Calculated properties

vacancy-ordered double perovskite Cs2SnBr6 [Fm-3m] by r2SCAN+rVV10 → average volume per atom 34.9 Å³ per atom
LiMn2O3(OH)3 [Cm] by r²SCAN → average volume per atom 8.2 Å³ per atom
Ba1 Cs2 O8 W2 [R-3m, No. 166] by r²SCAN → average volume per atom 20.0 Å³ per atom
Li3Ag2 [Immm], no spin by r²SCAN → average volume per atom 16.1 Å³ per atom
Ir1 Sm1 Sr1 [Pbcm, No. 57] by r²SCAN → average volume per atom 29.5 Å³ per atom
Ni1 P1 Y1 [P6_3/mmc, No. 194] by PBE → average volume per atom 17.0 Å³ per atom
Al1 Cu1 Pt2 [Pmmn, No. 59] by r²SCAN → average volume per atom 13.8 Å³ per atom
Be2 Pd2 Y1 [I4/mmm, No. 139] by r²SCAN → average volume per atom 15.1 Å³ per atom
LaI [P63/mmc] by r2SCAN+rVV10 → average volume per atom 32.8 Å³ per atom [lab value: volume = 32.46 Å³/atom (diffraction)]
C1 N2 Sr1 [I4/mcm, No. 140] by HSE06 → average volume per atom 14.0 Å³ per atom [lab value: C1 N2 Sr1 (R-3m): volume = 17.12 Å³/atom (293 K, diffraction)]
Cl4 H2 Zn3 [Fdd2, No. 43] by r²SCAN → average volume per atom 24.6 Å³ per atom
B1 Nb2 Si1 Ta1 [Pmc2_1, No. 26] by PBE → average volume per atom 14.3 Å³ per atom
Cu1 F6 Sr2 [P2_1, No. 4] by PBEsol → average volume per atom 15.0 Å³ per atom [lab value: Cu1 F6 Sr2 (Cmce): volume = 14.88 Å³/atom (diffraction)]
La1 Pt2 Si1 [Pnma, No. 62] by r²SCAN → average volume per atom 19.2 Å³ per atom
Mg1 Mn2 O2 P2 Sr2 [I-4m2, No. 119] by r²SCAN → average volume per atom 17.4 Å³ per atom
K3SnSb3 [Cm] by r2SCAN+rVV10 → average volume per atom 37.3 Å³ per atom